DFT results

| Formula | Space group | Theory | Formation energy [eV/atom] | experiment |
|---|---|---|---|---|
| Y2CO | #166 | r²SCAN | -1.9 | - |
| CsPbLaF6 | P3 | r²SCAN | -3.5 | - |
| C40 TiSi2 | #180 | r²SCAN | -0.5 | TiSi2 (Fddd): formation enthalpy -170.9 kJ/mol, or -0.5904 eV/atom (powder, high-temperature calorimetry) |
| Ba3AsP2 | P-62m | HSE | -1.2 | - |
| In2AlSb3 | #119 | r2SCAN+rVV10 | -0.2 | - |
| NbPd2 | Immm | r²SCAN | -0.4 | - |
| Fe8O9 | #2 | r2SCAN+U | -1.5 | - |
| Na12Hg | #204 | r²SCAN | 0.0 | - |
| La3V2N6 | #139 | r²SCAN | -1.5 | - |
| Sc3Cu3Zn | #63 | r²SCAN | -0.2 | - |
| NdS2 | #14 | r2SCAN+rVV10 | -2.1 | NdS2 (phase not stated): formation enthalpy -138.8 kcal/mol (298 K) |
| CaMn2Bi2 | #164 | r²SCAN | -0.4 | - |
| Sr6BiO8 | #225 | r²SCAN | -2.6 | - |
| La3MoO6 | #148 | r2SCAN+U | -3.3 | - |
| AgTeO3 | P21/m | r²SCAN | -0.8 | - |
| In3AsP2 | #9 | HSE | -0.3 | - |
| Ti3CBi | #63 | r2SCAN+rVV10 | -0.6 | - |
| Mn2GeO4 | Fd-3m | r2SCAN+U | -2.0 | - |
| Cd2Ge3O8 | #212 | r²SCAN | -1.7 | - |
| Bi2In4S9 | #165 | HSE | -0.5 | - |
| FePO4 | #63 | r2SCAN+U | -2.2 | FePO4 (heterosite, Pnma): formation enthalpy -299.6 kcal/mol |
| Sc6IrO12 | R-3 | r²SCAN | -3.2 | - |
| Na2MnO3 | #12 | r2SCAN+U | -1.9 | - |
| alpha-MnMoO4 | #12 | r2SCAN+U | -2.0 | formation enthalpy -284.8 kcal/mol (298 K, solution calorimetry) |